DFT results

compound  space group  case  functional  remark  result  experimental value
Nb₂TaC₂  C2/c, monoclinic  -  PET-OMat-S (machine-learned potential)  -  minimum optical phonon frequency ω_min at the Γ point (imaginary modes negative) 140.7 cm⁻¹  -
PrAgAl₃  I4mm, tetragonal  -0.75% (100) biaxial strain  BEEF-vdW  -  net magnetic moment μ 0.47 μ_B/atom  -
Al₂SiO₅  Pnnm, orthorhombic  under 4 GPa pressure  r2SCAN  -  cell length a 7.698 Å; lattice parameter b 7.833 Å; cell parameter along the c axis 5.529 Å; density 3.229 g cm⁻³; mean nearest-neighbour distance 1.693 Å; distance from aluminum to the closest atom in its first coordination shell 1.802 Å  Al2SiO5 (Pnnm): a = 7.799, b = 7.905, c = 5.559 Å (295 K, diffraction, on the paper's own axes); Al2SiO5 (andalusite, Pnnm) at ambient pressure: density 3.09 g/cm³
ScTi₂InN  P4/mmm, tetragonal  -  PBEsol  -  cell volume per atom 15.2 Å³/atom  -
ZrAgF₆  Fm3̄m, cubic  -  PBEsol  -  density of electronic states g(E) within roughly 0.2 eV on either side of the Fermi level 0.702 states/eV per atom  -
LiLaO2  R-3m  -  WC  -  directionally averaged hole effective mass (harmonic mean) 0.984 m₀  -
Ta₃Ti₂W₃  Immm, orthorhombic  uniaxially strained by -1.6% along [001]  r2SCAN+SOC  -  density of electronic states g(E) within roughly 0.2 eV on either side of the Fermi level 1.000 states/eV per atom  -
Nb3Co4Ge2Si2  Immm  -  BLYP  -  density of electronic states g(E) within roughly 0.4 eV on either side of the Fermi level 0.651 states/eV per atom  -
Ag₂CaCl₄  C2/m, monoclinic  -  DD-r2SCANH  -  theoretical lowest direct band-gap energy E_dir 5.159 eV  -
Lu5Ru4In  P4/mmm  on the lattice of Sc5Ru4In  r2SCAN  -  theoretical energy gap 0.00 eV  -
PbRuO₃  P2₁/m, monoclinic  under 4 GPa pressure  PBEsol+DMFT  -  long-time d-shell moment in the paramagnet (maximum over sites) 0.069 Bohr magnetons; maximum instantaneous local moment of a d shell 1.500 Bohr magnetons  -
SnZnSSe  P3m1, trigonal  +2% (0001) biaxial strain  DD-RSH-CAM  -  theoretical energy gap 1.46 eV  -
SnSeO  P3₁, trigonal  +1% (0001) biaxial strain  HSE06  -  theoretical energy gap 2.05 eV  -
Cs₂LiCrH₆  P3̄m1, trigonal  collinear AFM, moments changing sign from one (101̄1) plane to the next  SOGGA  -  net magnetic moment μ 0.00 μ_B/atom  -
YTaN₂O  P4mm, tetragonal  -  TPSSh  doubtful: the step to a band edge, which was taken from another method's bands, may not hold here  theoretical energy gap 1.97 eV  YTaN2O (alloy, Pnma): band gap 2.1 eV (diffuse reflectance)
HgGaBr₄  P1̄, triclinic  -  rev-vdW-DF2  -  directionally averaged hole effective mass (harmonic mean) 1.155 m₀  -